compound & space group & system & experimental value & method & result \\
\hline
Co2NF & P-4m2 & - & - & PET-MAD-S 1.6 (machine-learned potential) & min. optical phonon freq. at Γ (imag. as negative) 188.1 1/cm \\
SnSi7C4 & P3m1 & - & - & rev-vdW-DF2 & average volume per atom 14.0 Å³ per atom \\
tetragonal hafnia & - & +3% strain applied along the [001] axis & unstrained HfO2 (P21/c): volume 11.53 Å³/atom (diffraction) & PET-OMAD-S (machine-learned potential) & average volume per atom 11.1 Å³ per atom \\
HfZrNi2Si4 & Pm & - & - & LDA & minimum first-shell distance around Ni 2.329 angstrom; first-shell Ni bond distance (max.) 2.595 angstrom \\
KNaBr2 & P-3m1 & keeping the KAgBr2 lattice & - & PBEsol & electron effective mass 0.33 mₑ \\
TaNb3 & Fm-3m & - & - & PW91 & N(E) within ~0.2 eV of EF 1.469 states/eV per atom; mean Fermi speed 5.314 10⁵ m/s \\
LiBe2SnGe & P4/nmm & - & - & PET-OMAD-S (machine-learned potential) & ΔEf 0.06 eV per atom \\
LuScTa2Se8 & Cm & - & - & HSE06 & calculated bandgap energy 1.22 eV \\
rock-salt hafnium mononitride & Fm-3m & - & shear modulus 174 GPa (rock salt), Young's modulus 420 GPa (ceramic, 298 K, 5% porosity), C11 679 GPa (295 K, neutron scattering), C12 119 GPa (295 K, neutron scattering) & PBE & N(E) within ~0.2 eV of EF 0.311 states/eV per atom; mean Fermi speed 10.71 10⁵ m/s; Hill-averaged shear modulus GH 155.6 GPa; Young's modulus E in the Hill approximation 392.0 GPa; c11 589.4 GPa; c12 113.1 GPa \\
Pb2ZrRuO6 & Fm-3m & - & - & PBEsol & average volume per atom 13.0 Å³ per atom \\
MgCuPI & P4/mmm & - & - & PBE & ΔEf -0.06 eV per atom \\
Ge2BiGaS5 & P3m1 & - & - & rev-vdW-DF2 & ΔEf -0.44 eV per atom \\